Simulation summary

Crystal & Space group & experiment & Theory & Remark & Result \\
\hline
La$_4$BiTe$_2$S & #10 & - & r²SCAN+rVV10 & - & Re(ε) at 633 nm 4.6; optical dielectric constant (imaginary part, 633 nm) 4.4 \\
Cs$_2$Li$_2$TiSe$_4$ & #21 & - & r²SCAN+rVV10 & - & electron m* (∥ a) 1.3 mₑ; electron effective mass along c 1.7 mₑ; electron effective mass along b 5.9 mₑ \\
CuSF & #2 & - & r²SCAN & - & shortest Cu–F distance 1.87 Å; NN S–S separation 2.02 Å \\
Ni$_6$AuZn$_2$ & #12 & - & r²SCAN & - & B$_0$ 182 GPa \\
Ni$_5$InGa$_2$ & #139 & - & r²SCAN & metallic, and in good metals electrons carry most of the heat & bulk-to-shear modulus ratio 3.56; longitudinal speed of sound 5.08 km/s; sound velocity v$_T$ (shear mode) 2.30 km/s; v$_m$ 2.59 km/s; characteristic Debye temperature Θ 334 K; minimum lattice thermal conductivity 1.0 W/(m K) \\
AgSbOSe & #4 & - & r²SCAN & - & formation energy per atom -0.61 eV atom⁻¹ \\
CsBeVTe$_3$ & #11 & - & r²SCAN+rVV10 & - & saturation magnetization 0.12 T \\
C19H12CoN4O4 & Cc & - & r²SCAN+rVV10 shifted to the HSE06 gap & - & calculated blueshift of the absorption onset from the bandgap 0.05 eV; direct-transition absorption onset at α = 10 × 10⁴ cm⁻¹ 3.29 eV; α$_{direct}$ at λ = 589 nm 0.00 per μm; limiting efficiency of a 0.5-micrometre-thick solar cell based on the direct absorption spectrum 7.4 % \\
Ni$_3$Pt$_2$Au & #123 & - & r²SCAN & - & formation energy per atom -0.04 eV atom⁻¹ \\
C$_6$H$_5$K$_2$NaO$_7$ & #2 & volume = 11.25 Å³/atom (300 K, diffraction) & r²SCAN+rVV10 & - & mean atomic volume 10.8 Å3/atom \\
Rb$_2$CaSi$_4$O$_{10}$ & #2 & - & r²SCAN & - & hole effective mass at 18° from the b axis 5.5 mₑ; m$_h$ at 2° to [001] 13 mₑ \\
LiBr·H2O & Pmma & - & r²SCAN+rVV10 & - & effective mass of electrons in the layer plane 0.45 mₑ; electron DOS effective mass 0.40 mₑ; conduction-band effective DOS at 300 K 6.4e+18 cm^-3; ΔE to next CB 0.60 eV; effective hole mass 1.7 mₑ; in-plane hole effective mass 1.9 mₑ \\
FrLiZnTe$_2$ & #119 & - & r²SCAN shifted to the HSE06 gap with spin–orbit coupling & - & refractive index n (λ → ∞) 2.41; high-frequency dielectric constant ε$_∞$ 5.83; refractive index at a wavelength of 589 nm 2.68; static electronic birefringence 0.058; optical anisotropy Δn (589 nm) 0.086; direct-transition absorption onset at α = 1 × 10⁴ cm⁻¹ 2.11 eV \\
SmTbY2N4 & P2/m & - & r²SCAN & - & formation energy per atom -1.89 eV atom⁻¹ \\
Zr6Tl2H & Fm-3m & - & r²SCAN & - & shortest Zr–H distance 2.25 Å; shortest Zr–Tl distance 3.17 Å \\
La$_3$Au$_2$Zn$_9$ & #71 & - & r²SCAN & - & single-crystal elastic constant C44 27.3 GPa; single-crystal elastic constant C55 20.8 GPa; single-crystal elastic constant C66 39.9 GPa \\
C$_{10}$H$_{14}$N$_2$O$_2$S & #2 & - & r²SCAN+rVV10 & - & single-crystal elastic constant C44 4.5 GPa; single-crystal elastic constant C55 3.4 GPa; single-crystal elastic constant C66 3.0 GPa; single-crystal elastic constant C14 -0.9 GPa; single-crystal elastic constant C15 -2.0 GPa; single-crystal elastic constant C16 0.3 GPa \\
VFeAlC & #164 & - & r²SCAN & - & average QTAIM atomic volume of V 10.0 Å3; average QTAIM atomic volume of Fe 11.9 Å3; average QTAIM atomic volume of Al 13.6 Å3; average QTAIM atomic volume of C 9.3 Å3 \\
YPdBi & #186 & - & r²SCAN & - & R at λ = 450 nm 50 %; R at λ = 550 nm 49 %; R at λ = 633 nm 46 %; R at λ = 650 nm 46 % \\
Ag$_4$SiP$_8$ & #88 & - & HSE & - & calculated E$_g$ 1.70 eV \\
Cs$_2$Li$_3$GaSe$_4$ & #72 & - & r²SCAN+rVV10 & - & mean atomic volume 26.1 Å3/atom \\
C$_{11}$H$_{13}$N$_3$O$_3$ & #2 & - & r²SCAN+rVV10 & - & shortest H–O distance 0.98 Å; shortest C–H distance 1.08 Å; shortest C–O distance 1.23 Å; NN N–N separation 1.29 Å; shortest C–N distance 1.35 Å; NN C–C separation 1.39 Å \\
TlCoGaO4 & Imma & - & r²SCAN+U & - & VB1–VB2 splitting in the spin channel of the VBM 0.00 eV \\
VOF3 & P21/c & - & r²SCAN+rVV10 & - & average QTAIM atomic volume of V 6.3 Å3; average QTAIM atomic volume of O 12.4 Å3; average QTAIM atomic volume of F 13.4 Å3 \\